First-principles data

At the rVV10 level, rhombohedral vanadium(III) chloride (VCl3) (space group R-3) shows a V spin magnetic moment ms of 1.69 μ_B.
At the AM05 level, D022 vanadium trialuminide shows a V spin magnetic moment ms of 0.00 μ_B.
According to DFT (PBE), NaV2O5 (space group Pmmn) has a V spin magnetic moment ms of 0.31 μ_B.
According to BEEF-vdW, C40 VSi2 (space group P6422) has a V spin magnetic moment ms of 0.00 μ_B.
According to rev-vdW-DF2, calcite-type vanadium borate has a V spin magnetic moment ms of 1.58 μ_B.
Experimentally, VOCl (Pmmn) has an ordered moment of 1.48 μB (orthorhombic, for V, 4 K). According to DFT (PBE), orthorhombic vanadium(III) oxychloride (VOCl) (space group Pmmn) has a V spin magnetic moment ms of 1.47 μ_B.
At the HSEsol level, lacunar spinel AlV4S8 (space group F-43m) shows a V spin magnetic moment ms of 1.60 μ_B.
According to DFT (PBE), orthorhombic O18 Pb2 Se5 V3 (space group Pnma) has a V spin magnetic moment ms of 0.66 μ_B.
At the rVV10 level, 1T-vanadium diselenide (space group P-3m1) shows a V spin magnetic moment ms of 0.80 μ_B.
According to LAK, C15 HfV2 (space group Fd-3m) has a V spin magnetic moment ms of 1.40 μ_B.
At the PBE0 level, monoclinic hexavanadium tridecaoxide (V6O13) (space group C2/m) shows a V spin magnetic moment ms of 0.83 μ_B and an O spin magnetic moment ms of 0.24 μ_B.
According to r2SCAN+rVV10, CdI2-type vanadium(II) chloride has a V spin magnetic moment ms of 2.42 μ_B.
At the AM05 level, cubic vanadium (V) (space group Im-3m) shows a V spin magnetic moment ms of 0.00 μ_B.
According to SCAN, cubic Laves phase ZrV2 has a V spin magnetic moment ms of 1.49 μ_B.
Experimentally, V2O3 (R-3c) has an ordered moment of 1.2 μB (for V). According to revPBE, corundum-type V2O3 (space group R-3c) has a V spin magnetic moment ms of 1.22 μ_B.
At the MS2 level, V4O7 (space group P-1) shows a V spin magnetic moment ms of 1.38 μ_B.
At the LAK level, tetragonal Rh2 Sn1 V1 (space group I4/mmm) shows a V spin magnetic moment ms of 1.93 μ_B.
According to PBE0, monoclinic Na1 O4 V2 (space group C2/c) has a V spin magnetic moment ms of 1.15 μ_B.
According to HSEsol, BaV6O11 (space group P63/mmc) has a V spin magnetic moment ms of 1.49 μ_B.
At the rVV10 level, Magnéli phase V5O9 shows a V spin magnetic moment ms of 1.22 μ_B.
According to optB86b-vdW, MoPt2-type VPt2 has a V spin magnetic moment ms of 0.00 μ_B.
According to rVV10, hexagonal Co3 V1 (space group P63/mmc) has a V spin magnetic moment ms of 0.00 μ_B and a Co spin magnetic moment ms of 0.00 μ_B.
According to HSE06 hybrid DFT, A15 trivanadium silicide has a V spin magnetic moment ms of 0.10 μ_B.
In the lab, GaV4S8 (R3m) shows an ordered moment of 0.3 μB (for V, the larger of two sites' moments, at 1.5 K, by neutron diffraction, on a powder). According to optB88-vdW, lacunar spinel GaV4S8 (space group F-43m) has a V spin magnetic moment ms of 1.08 μ_B.